DFT results

rubidium cobalt bromide (RbCoBr3) (#140) / r2SCAN+rVV10 / formation energy -1.15 eV per atom
K2CuPtCl6 (P21) / r2SCAN+rVV10 / computed least direct gap 0.28 eV
manganese fluoride (Mn5F6) (#166) / r2SCAN+U / formation energy -2.08 eV per atom
copper manganese fluoride (CuMnF6) (#2) / r2SCAN+U / volume 11.5 Å³ per atom
Sr2Cu2CoO2S2 (I4/mmm) / r2SCAN linear response / Curie-Weiss temperature by linear response -566 K
AuTe2Br (#63) / r2SCAN+D4 / volume 29.2 Å³ per atom
chalcostibite copper antimony disulphide (#62) / r2SCAN / density 4.93 g/cm³ / energy above competing phases 7 meV/atom / cohesive energy 3.41 eV/atom; vs measured: density = 4.95 g/cm³ (chalcostibite, natural mineral)
Sc5CAs3 (#193) / r2SCAN / formation energy -1.22 eV per atom
CsCuF4 (P4/mmm) / r2SCAN / computed least direct gap 1.09 eV
lithium lead oxide (Li2PbO2) (#31) / r2SCAN / density 5.99 g/cm³
manganous oxide (#108) / r2SCAN+U / density 3.95 g/cm³ / energy above competing phases 89 meV/atom; vs measured: MnO (manganosite, Fm-3m): density = 5.4 g/cm³
tantalum nickel osmium carbide (Ta9Ni2Os4C5) (#139) / r2SCAN / magnetic moment 0.00 μB per atom
intermetallic ScTaFe4 (#164) / PBE / largest atomic moment 1.85 μB / magnetisation 0.83 T / size of the spin polarisation at Fermi level 2 % / lead of parallel spins over the best other order 17 meV per magnetic atom; vs measured: ScTaFe4 (alloy, P63/mmc): ordered moment = 0.32 μB (for Fe, 1.5 K, neutron powder diffraction)
copper beryllium oxide (Cu2BeO3) (#36) / r2SCAN / magnetic moment 0.33 μB per atom
calcium zirconium oxide (Ca2ZrO4) (#36) / HSE06 / computed least direct gap 4.75 eV
thallium silver zinc telluride (TlAgZn3Te5) (#1) / r2SCAN+rVV10 / formation energy -0.35 eV per atom
terbium tin sulfide (Tb2SnS5) (#55) / r2SCAN / volume 21.0 Å³ per atom; vs measured: volume = 20.64 Å³/atom (293 K, diffraction)
MgPuO2(OH)4·2H2O (#79) / HSE06 / volume 8.5 Å³ per atom
sodium yttrium tetrafluoride (#31) / PBE / formation energy -3.67 eV per atom; vs measured: NaYF4 (alloy, P-6): formation enthalpy = -2311 kJ/mol (298 K, oxide melt solution calorimetry)
scheelite thulium orthovanadate / PBE / formation energy -3.01 eV per atom
intermetallic YMnGa (#194) / r2SCAN / largest atomic moment 4.01 μB / magnetisation 0.00 T / size of the spin polarisation at Fermi level 0.0 % / lead of parallel spins over the best other order -41 meV per magnetic atom
Zr7B10S2 (P-6m2) / PBE / bulk modulus 211 GPa
intermetallic Ti8W3Rh5 (#221) / r2SCAN / density 10.03 g/cm³ / energy above competing phases 8 meV/atom / states at Fermi level 0.295 per eV per atom
sodium manganese fluoride (NaMnF5) (#71) / HSE06 / magnetic moment 0.00 μB per atom